DFT results

MgBe2F6 (space group C2); r2SCAN, of the electrons alone, at long wavelengths; refractive index: 1.316; birefringence: 0.004
Hf<sub>2</sub>N<sub>2</sub>S (space group Immm, No. 71); r2SCAN, of the electrons alone, at long wavelengths; refractive index: 2.662; birefringence: 0.435
AlVO4 (space group I41/a); r2SCAN, of the electrons alone, at long wavelengths; refractive index: 1.888; birefringence: 0.260
Zr<sub>2</sub>N<sub>2</sub>Se (space group P6<sub>3</sub>/mmc, No. 194); r2SCAN, of the electrons alone; refractive index: 3.058; birefringence: 0.088
K<sub>3</sub>Sc<sub>2</sub>V<sub>3</sub>O<sub>12</sub> (space group Ia-3d, No. 230); PBEsol, of the electrons alone, at long wavelengths; refractive index: 2.020; birefringence: 0.000
Cs2MgHfO4 (space group I-4); r2SCAN, of the electrons alone, at long wavelengths; refractive index: 1.745; birefringence: 0.019
NaVO<sub>3</sub> (space group R3c, No. 161); r2SCAN, of the electrons alone, at long wavelengths; refractive index: 2.259; birefringence: 0.326; vs lab value: NaVO3 (β, metamunirite, Pnma): refractive index 1.78 (at 589 nm, least principal value)
beta-UO<sub>2</sub>(SO<sub>4</sub>); r2SCAN, of the electrons alone, at long wavelengths; refractive index: 1.801; birefringence: 0.112
ZrTi<sub>2</sub>S<sub>6</sub> (space group P-31m, No. 162); r2SCAN, of the electrons alone, at long wavelengths; refractive index: 3.357; birefringence: 1.391
LiBiSe<sub>2</sub> (space group Fd-3m, No. 227); r2SCAN, of the electrons alone, at long wavelengths; refractive index: 3.236; birefringence: 0.000
ordered Na<sub>0.5</sub>Li<sub>0.5</sub>CuO<sub>2</sub> (space group P-1, No. 2); PBEsol, of the electrons alone; refractive index: 2.567; birefringence: 1.354
Li2Be2O3 (space group C2/m); r2SCAN, of the electrons alone, at long wavelengths; refractive index: 1.642; birefringence: 0.087
Cs3AsO4 (space group Imm2); r2SCAN, of the electrons alone, at long wavelengths; refractive index: 1.664; birefringence: 0.019
Sc2TiO5 (space group Cmcm); r2SCAN, of the electrons alone, at long wavelengths; refractive index: 2.108; birefringence: 0.065
TlInSe<sub>2</sub> (space group R-3m, No. 166); r2SCAN, of the electrons alone, at long wavelengths; refractive index: 3.286; birefringence: 0.472; vs lab value: TlInSe2 (I4/mcm): refractive index 3.26 (at 1150 nm, along c, Sellmeier fit to earlier ellipsometry data)
LiZnVO4 (lithium zinc vanadate) (space group Cmcm); r2SCAN, of the electrons alone, at long wavelengths; refractive index: 2.008; birefringence: 0.078
Cs<sub>2</sub>LiGaF<sub>6</sub> (space group P-3m1, No. 164); r2SCAN, of the electrons alone, at long wavelengths; refractive index: 1.475; birefringence: 0.006
PbClF (space group F-43m, No. 216); PBEsol, of the electrons alone; refractive index: 2.025; birefringence: 0.000; vs lab value: PbClF (P4/nmm): refractive index 2.15 (single crystal, at 420 nm)
CsNaPb<sub>2</sub>Te<sub>3</sub> (space group R3m, No. 160); r2SCAN, of the electrons alone, at long wavelengths; refractive index: 3.047; birefringence: 0.767
KLa<sub>5</sub>Ti<sub>5</sub>O<sub>18</sub> (space group R3, No. 146); r2SCAN, of the electrons alone, at long wavelengths; refractive index: 2.360; birefringence: 0.118
RbLaO<sub>2</sub> (space group R-3m, No. 166); r2SCAN, of the electrons alone, at long wavelengths; refractive index: 1.879; birefringence: 0.152
RhO(OH) (space group Pmn2<sub>1</sub>, No. 31); r2SCAN, of the electrons alone, at long wavelengths; refractive index: 2.995; birefringence: 0.214
rock-salt PbSe; r2SCAN, of the electrons alone; refractive index: 4.193; birefringence: 0.000; vs lab value: refractive index 4.54 (NaCl-type, at 6000 nm)
Sr<sub>2</sub>TaSbO<sub>6</sub> (space group C2/m, No. 12); r2SCAN, of the electrons alone, at long wavelengths; refractive index: 2.370; birefringence: 0.030